{"compound": "TlInO2(OH)2(10-1) slab", "space_group": "P21/c, no. 14", "method": "HSE06, as a correction to r2SCAN+rVV10", "remark": "about 1.0 eV less on a face of like energy", "ionization energy of the lowest-energy surface (HSE06) [eV]": 7.67, "HSE06 electron affinity [eV]": 5.75}
{"compound": "K4OS(121) slab", "space_group": "Pnna, no. 52", "method": "HSE06, as a correction to r2SCAN", "ionization energy of the lowest-energy surface (HSE06) [eV]": 2.91, "HSE06 electron affinity [eV]": 0.55}
{"compound": "Cs2MgO2(110) slab", "space_group": "Ibam, no. 72", "method": "HSE06, as a correction to r2SCAN", "ionization energy of the lowest-energy surface (HSE06) [eV]": 2.23, "HSE06 electron affinity [eV]": -1.05}
{"compound": "HfP2S6(0001) slab", "space_group": "R3, no. 146", "method": "HSE06, as a correction to r2SCAN+rVV10", "ionization energy of the lowest-energy surface (HSE06) [eV]": 7.05, "HSE06 electron affinity [eV]": 4.26}
{"compound": "greenockite (CdS)", "system": "(10-10) facet", "method": "HSE06, as a correction to r2SCAN+rVV10", "ionization energy of the lowest-energy surface (HSE06) [eV]": 6.72, "HSE06 electron affinity [eV]": 4.49, "measured": "CdS (P63mc): ionisation energy = 7.26 eV (photoemission), electron affinity = 4.5 eV"}
{"compound": "Cs4MgSe3", "space_group": "P-1", "system": "(100) surface", "method": "HSE06, as a correction to r2SCAN+rVV10", "remark": "about 0.8 eV less on a face of like energy", "ionization energy of the lowest-energy surface (HSE06) [eV]": 4.05, "HSE06 electron affinity [eV]": 0.97}
{"compound": "Cs4MgS3(100) slab", "space_group": "P21, no. 4", "method": "HSE06, as a correction to r2SCAN+rVV10", "ionization energy of the lowest-energy surface (HSE06) [eV]": 3.10, "HSE06 electron affinity [eV]": -0.26}